Computed values

When InBiS$_{2}$ in P2/c (on the lattice of AlBiS2) is calculated with DFT-PBEsol, the theoretical bandgap is 0.00 eV.
We ran DFT-HSE06 on La$_{4}$Ag$_{3}$Zn in P4/mmm (at 2 GPa) and found that its theoretical bandgap is 0.00 eV.
When In$_{3}$GaN$_{2}$As$_{2}$ in Cm (-1% biaxial strain in the (010) plane) is calculated with DFT-HSE06, the theoretical bandgap is 0.00 eV.
When RbLaS2 in R3m is calculated with DFT-HSE06, the theoretical bandgap is 3.57 eV. Experimentally, RbLaS2 (R-3m) has a band gap of 3.84 eV (doped, band edge in photoluminescence excitation).
We ran DD-r2SCANH on RbPbIrH$_{6}$ in P3m1 (on the lattice of KPbIrH6) and found that its theoretical bandgap is 3.46 eV.
When Ta2NbV3Mn6 in Cmmm (+3% biaxial strain in the (010) plane) is calculated with DFT (LDA), the theoretical bandgap is 0.00 eV.
We ran DFT-HSE06 on Ga$_{3}$AlAsP$_{3}$ in Pmm2 and found that its theoretical bandgap is 2.11 eV.
When LaGeAl in P6$_{3}$/mmc is calculated with DFT-HSE06, the theoretical bandgap is 0.00 eV. As measured, LaGeAl (I41md) has a band gap of 0 eV (a metal, no gap).
When GaPSe$_{4}$ in P$\bar{4}$2c is calculated with optB88-vdW, the theoretical bandgap is 1.21 eV.
We ran DFT-r2SCAN on BaMgIn2Ge in Imm2 and found that its theoretical bandgap is 0.00 eV.
When rock-salt BaO in Fm-3m (at 4 GPa) is calculated with DFT-HSE06, the theoretical bandgap is 3.18 eV. Experimentally, BaO (Fm-3m) at ambient pressure has a band gap of 3.9 eV.
When Hg$_{3}$Ga$_{3}$Te$_{2}$SeI$_{3}$ in P31m is calculated with DSH, the theoretical bandgap is 1.88 eV.
We ran DFT-HSE06 on zinc-blende BeSe in F-43m (-0.5% biaxial strain in the (001) plane) and found that its theoretical bandgap is 3.47 eV. When unstrained BeSe (F-43m) is measured, the band gap is 4.2 eV.
We ran sX-LDA on InGaBP$_{3}$ in P6$_{3}$mc (-3% biaxial strain in the (0001) plane, other dimensions held) (remark: doubtful: the gap is so narrow that the bands may be crossed or inverted) and found that its theoretical bandgap is 0.11 eV.
We ran DFT-HSE06 on Li2RuGa3 in R-3m and found that its theoretical bandgap is 0.00 eV.
We ran DD-RSH-CAM on CaMg2N2 in P-3m1 (-2.25% uniaxial strain along [0001], other dimensions held) and found that its theoretical bandgap is 3.74 eV. In the lab, unstrained CaMg2N2 (P-3m1) shows a band gap of 3.25 eV (powder, optical reflectance).